Q: What does MACE-MPA-0 (machine-learned potential) give for HfWNb2O8 [#47] (remark: doubtful: it relaxed to a cell whose proportions differ from the given one's by over 8%)?
A: The VRH shear modulus G is 59.75 GPa and the isotropic Young's modulus in the Voigt–Reuss–Hill (VRH) scheme is 162.3 GPa.

Task: estimate the MACE-MPA-0 (machine-learned potential) result for SrFe2PbO6 [#123].
Answer: VRH shear modulus G 74.92 GPa, isotropic Young's modulus in the Voigt–Reuss–Hill (VRH) scheme 195.1 GPa, elastic tensor component C11 246.5 GPa, elastic tensor component C12 118.6 GPa, elastic tensor component C13 127.2 GPa and elastic tensor component C33 240.9 GPa

Task: estimate the SevenNet-l3i5 (machine-learned potential) result for In2GaAlSe6 [P-6m2].
Answer: VRH shear modulus G 15.41 GPa, isotropic Young's modulus in the Voigt–Reuss–Hill (VRH) scheme 42.05 GPa, elastic tensor component C11 77.43 GPa, elastic tensor component C12 60.10 GPa, elastic tensor component C13 33.69 GPa and elastic tensor component C33 66.44 GPa

As measured, Ti3Al (P63/mmc) has a shear modulus of 59 GPa, a Young's modulus of 145 GPa (polycrystal, 298 K, stoichiometric binary) and a Poisson's ratio of 0.31 (polycrystal, 298 K).
Q: What does MACE-MPA-0 (machine-learned potential) give for Ti3Al [#225]?
A: The VRH shear modulus G is 35.09 GPa, the isotropic Young's modulus in the Voigt–Reuss–Hill (VRH) scheme is 95.94 GPa, the elastic tensor component C11 is 134.8 GPa, the elastic tensor component C12 is 113.2 GPa, the elastic tensor component C44 is 73.04 GPa and the Hill-averaged Poisson ratio is 0.367.

Q: What does PET-MAD-S 1.6 (machine-learned potential) give for GaAlNP [#156]?
A: The VRH shear modulus G is 70.22 GPa, the isotropic Young's modulus in the Voigt–Reuss–Hill (VRH) scheme is 176.9 GPa, the elastic tensor component C11 is 210.8 GPa, the elastic tensor component C12 is 72.82 GPa, the elastic tensor component C13 is 67.16 GPa and the elastic tensor component C33 is 273.5 GPa.

As measured, LiCl (Fm-3m) has a shear modulus of 19.23 GPa (rock salt, 295 K, Hill average of single-crystal constants, ultrasonic pulse), a Young's modulus of 47.97 GPa (NaCl structure, polycrystal, 298 K, Voigt-Reuss-Hill average of single-crystal constants, from single-crystal elastic constants), a C11 of 49.4 GPa (rock-salt, single crystal, 298 K), a C12 of 23.8 GPa and a C44 of 25 GPa (cubic, 298 K).
Task: estimate the PBE result for rock-salt LiCl.
Answer: VRH shear modulus G 20.44 GPa, isotropic Young's modulus in the Voigt–Reuss–Hill (VRH) scheme 50.53 GPa, elastic tensor component C11 52.22 GPa, elastic tensor component C12 21.74 GPa and elastic tensor component C44 24.88 GPa

Task: estimate the MACE-MPA-0 (machine-learned potential) result for In2Ga4ScAlS12 [P1] (remark: doubtful: it relaxed to a cell whose proportions differ from the given one's by over 8%).
Answer: VRH shear modulus G 16.48 GPa, isotropic Young's modulus in the Voigt–Reuss–Hill (VRH) scheme 41.72 GPa, Hill-averaged Poisson ratio 0.266, polycrystalline P-wave velocity 3.760 km s⁻¹, S-wave velocity of the polycrystalline material 2.123 km s⁻¹ and θD from elastic constants 251.2 K

Q: What does PET-MAD-S 1.6 (machine-learned potential) give for CsRbH2 [#166]?
A: The VRH shear modulus G is 9.94 GPa, the isotropic Young's modulus in the Voigt–Reuss–Hill (VRH) scheme is 22.92 GPa, the elastic tensor component C11 is 22.47 GPa, the elastic tensor component C12 is 3.85 GPa, the elastic tensor component C13 is 6.06 GPa and the elastic tensor component C33 is 22.31 GPa.

Q: What does PBEsol give for YScN2 [#123]?
A: The VRH shear modulus G is 141.2 GPa, the isotropic Young's modulus in the Voigt–Reuss–Hill (VRH) scheme is 338.1 GPa, the elastic tensor component C11 is 372.5 GPa, the elastic tensor component C12 is 93.74 GPa, the elastic tensor component C13 is 90.93 GPa and the elastic tensor component C33 is 380.7 GPa.

Q: What does PET-OMAD-S+D3(BJ) (machine-learned potential) give for Ga3SbPAs [#156]?
A: The VRH shear modulus G is 34.82 GPa, the isotropic Young's modulus in the Voigt–Reuss–Hill (VRH) scheme is 88.86 GPa, the elastic tensor component C11 is 116.6 GPa, the elastic tensor component C12 is 41.34 GPa, the elastic tensor component C13 is 36.33 GPa and the elastic tensor component C33 is 134.0 GPa.

Q: What does MACE-MPA-0 (machine-learned potential) give for TiPt2CoSi4 [#6]?
A: The VRH shear modulus G is 61.64 GPa, the isotropic Young's modulus in the Voigt–Reuss–Hill (VRH) scheme is 164.4 GPa, the Hill-averaged Poisson ratio is 0.333, the polycrystalline P-wave velocity is 5.312 km s⁻¹, the S-wave velocity of the polycrystalline material is 2.656 km s⁻¹ and the θD from elastic constants is 364.0 K.

Task: estimate the MACE-MPA-0 (machine-learned potential) result for Li2BiNbO6 [#148].
Answer: VRH shear modulus G 68.13 GPa, isotropic Young's modulus in the Voigt–Reuss–Hill (VRH) scheme 171.6 GPa, elastic tensor component C11 208.9 GPa, elastic tensor component C12 65.17 GPa, elastic tensor component C13 82.07 GPa and elastic tensor component C33 192.0 GPa

Q: What does EAM (force field) give for Fe3Co3Ni2 [Pmmm]?
A: The VRH shear modulus G is 51.42 GPa, the isotropic Young's modulus in the Voigt–Reuss–Hill (VRH) scheme is 138.6 GPa, the Hill-averaged Poisson ratio is 0.347, the polycrystalline P-wave velocity is 5.084 km s⁻¹, the S-wave velocity of the polycrystalline material is 2.459 km s⁻¹ and the θD from elastic constants is 367.0 K.

Task: estimate the EAM (force field) result for Fe2CoNi [P4/mmm] (remark: doubtful: it relaxed to a cell whose proportions differ from the given one's by over 8%).
Answer: VRH shear modulus G 54.22 GPa, isotropic Young's modulus in the Voigt–Reuss–Hill (VRH) scheme 145.8 GPa, elastic tensor component C11 177.4 GPa, elastic tensor component C12 145.9 GPa, elastic tensor component C13 146.4 GPa and elastic tensor component C33 177.7 GPa

Q: What does SevenNet-l3i5 (machine-learned potential) give for GeSb2O6 [#146]?
A: The VRH shear modulus G is 29.37 GPa, the isotropic Young's modulus in the Voigt–Reuss–Hill (VRH) scheme is 76.28 GPa, the elastic tensor component C11 is 93.80 GPa, the elastic tensor component C12 is 61.12 GPa, the elastic tensor component C13 is 15.85 GPa and the elastic tensor component C33 is 202.7 GPa.

Task: estimate the SevenNet-0 (machine-learned potential) result for MgHfB4 [Pmmm].
Answer: VRH shear modulus G 90.66 GPa and isotropic Young's modulus in the Voigt–Reuss–Hill (VRH) scheme 233.6 GPa

Q: What does MACE-MPA-0 (machine-learned potential) give for Ca2SrPBi [#123]?
A: The VRH shear modulus G is 7.77 GPa, the isotropic Young's modulus in the Voigt–Reuss–Hill (VRH) scheme is 21.43 GPa, the elastic tensor component C11 is 62.02 GPa, the elastic tensor component C12 is 25.70 GPa, the elastic tensor component C13 is 7.89 GPa and the elastic tensor component C33 is 61.59 GPa.

Task: estimate the r²SCAN result for YGaAlN3 [#156] (remark: doubtful: the cell is unstable against strain in DFT).
Answer: VRH shear modulus G 78.95 GPa, isotropic Young's modulus in the Voigt–Reuss–Hill (VRH) scheme 210.4 GPa, elastic tensor component C11 376.1 GPa, elastic tensor component C12 148.1 GPa, elastic tensor component C13 91.54 GPa and elastic tensor component C33 468.8 GPa

Q: What does MACE-MPA-0 (machine-learned potential) give for TiTaCN [#123]?
A: The VRH shear modulus G is 177.5 GPa, the isotropic Young's modulus in the Voigt–Reuss–Hill (VRH) scheme is 446.9 GPa, the elastic tensor component C11 is 566.8 GPa, the elastic tensor component C12 is 250.1 GPa, the elastic tensor component C13 is 131.6 GPa and the elastic tensor component C33 is 622.2 GPa.

Task: estimate the MACE-MPA-0 (machine-learned potential) result for Zr7Co6 [#166].
Answer: VRH shear modulus G 40.79 GPa, isotropic Young's modulus in the Voigt–Reuss–Hill (VRH) scheme 111.2 GPa, elastic tensor component C11 213.8 GPa, elastic tensor component C12 87.52 GPa, elastic tensor component C13 103.0 GPa and elastic tensor component C33 210.1 GPa

Q: What does MACE-MPA-0 (machine-learned potential) give for Cd2ZnO3 [#71]?
A: The VRH shear modulus G is 47.36 GPa and the isotropic Young's modulus in the Voigt–Reuss–Hill (VRH) scheme is 127.3 GPa.

In experiments on Si (Fd-3m), the shear modulus is 63.7 GPa (300 K), the Young's modulus is 169 GPa (diamond, 298 K, in the (111) plane), the C11 is 165.8 GPa (diamond cubic, single crystal, 298 K, p-type, 410 ohm cm), the C12 is 64 GPa (cubic, single crystal, 298 K, adiabatic) and the C44 is 79.6 GPa (diamond, single crystal, pure).
Q: What does GFN1-xTB (tight binding) give for Si?
A: The VRH shear modulus G is 47.11 GPa, the isotropic Young's modulus in the Voigt–Reuss–Hill (VRH) scheme is 119.1 GPa, the elastic tensor component C11 is 129.4 GPa, the elastic tensor component C12 is 61.31 GPa and the elastic tensor component C44 is 58.54 GPa.

Q: What does PET-OMat-S (machine-learned potential) give for Be3CoO4 [#121]?
A: The VRH shear modulus G is 97.35 GPa, the isotropic Young's modulus in the Voigt–Reuss–Hill (VRH) scheme is 246.0 GPa, the elastic tensor component C11 is 262.6 GPa, the elastic tensor component C12 is 125.3 GPa, the elastic tensor component C13 is 133.9 GPa and the elastic tensor component C33 is 249.2 GPa.

Q: What does rigid-ion Morse (force field) give for MgZnO2 [#26]?
A: The VRH shear modulus G is 34.23 GPa and the isotropic Young's modulus in the Voigt–Reuss–Hill (VRH) scheme is 94.60 GPa.

Task: estimate the MACE-MPA-0 (machine-learned potential) result for CuMn2InTe4 [#121].
Answer: VRH shear modulus G 14.63 GPa, isotropic Young's modulus in the Voigt–Reuss–Hill (VRH) scheme 39.14 GPa, Hill-averaged Poisson ratio 0.338, polycrystalline P-wave velocity 3.392 km s⁻¹, S-wave velocity of the polycrystalline material 1.679 km s⁻¹ and θD from elastic constants 176.8 K

Task: estimate the SevenNet-l3i5 (machine-learned potential) result for PtCu2Al [#65].
Answer: VRH shear modulus G 44.87 GPa, isotropic Young's modulus in the Voigt–Reuss–Hill (VRH) scheme 122.6 GPa, Hill-averaged Poisson ratio 0.366, polycrystalline P-wave velocity 4.459 km s⁻¹, S-wave velocity of the polycrystalline material 2.052 km s⁻¹ and θD from elastic constants 288.4 K

Q: What does PET-MAD-S 1.6 (machine-learned potential) give for AuAg9In2 [#65]?
A: The VRH shear modulus G is 24.85 GPa, the isotropic Young's modulus in the Voigt–Reuss–Hill (VRH) scheme is 67.64 GPa, the Hill-averaged Poisson ratio is 0.361, the polycrystalline P-wave velocity is 3.267 km s⁻¹, the S-wave velocity of the polycrystalline material is 1.524 km s⁻¹ and the θD from elastic constants is 194.7 K.

Task: estimate the PET-OMAD-S (machine-learned potential) result for ZrTaC2 [#123].
Answer: VRH shear modulus G 161.5 GPa, isotropic Young's modulus in the Voigt–Reuss–Hill (VRH) scheme 401.8 GPa, elastic tensor component C11 459.4 GPa, elastic tensor component C12 220.3 GPa, elastic tensor component C13 97.61 GPa and elastic tensor component C33 604.1 GPa

Task: estimate the PBEsol result for Hg3S2Se [#156].
Answer: VRH shear modulus G 15.12 GPa, isotropic Young's modulus in the Voigt–Reuss–Hill (VRH) scheme 41.64 GPa, elastic tensor component C11 82.33 GPa, elastic tensor component C12 45.84 GPa, elastic tensor component C13 41.02 GPa and elastic tensor component C33 89.48 GPa

Task: estimate the PET-MAD-S 1.6 (machine-learned potential) result for ScN [#216] (at the lattice parameters of InN).
Answer: VRH shear modulus G 47.98 GPa, isotropic Young's modulus in the Voigt–Reuss–Hill (VRH) scheme 124.2 GPa, elastic tensor component C11 137.8 GPa, elastic tensor component C12 82.16 GPa, elastic tensor component C44 69.11 GPa and Hill-averaged Poisson ratio 0.294

Task: estimate the PET-MAD-S 1.6 (machine-learned potential) result for Ba3Al2In2 [#71].
Answer: VRH shear modulus G 15.51 GPa, isotropic Young's modulus in the Voigt–Reuss–Hill (VRH) scheme 38.98 GPa, Hill-averaged Poisson ratio 0.256, polycrystalline P-wave velocity 3.245 km s⁻¹, S-wave velocity of the polycrystalline material 1.857 km s⁻¹ and θD from elastic constants 184.9 K

Task: estimate the MACE-MPA-0 (machine-learned potential) result for Co2AlSb [#31].
Answer: VRH shear modulus G 53.22 GPa, isotropic Young's modulus in the Voigt–Reuss–Hill (VRH) scheme 141.1 GPa, Hill-averaged Poisson ratio 0.325, polycrystalline P-wave velocity 5.141 km s⁻¹, S-wave velocity of the polycrystalline material 2.616 km s⁻¹ and θD from elastic constants 360.1 K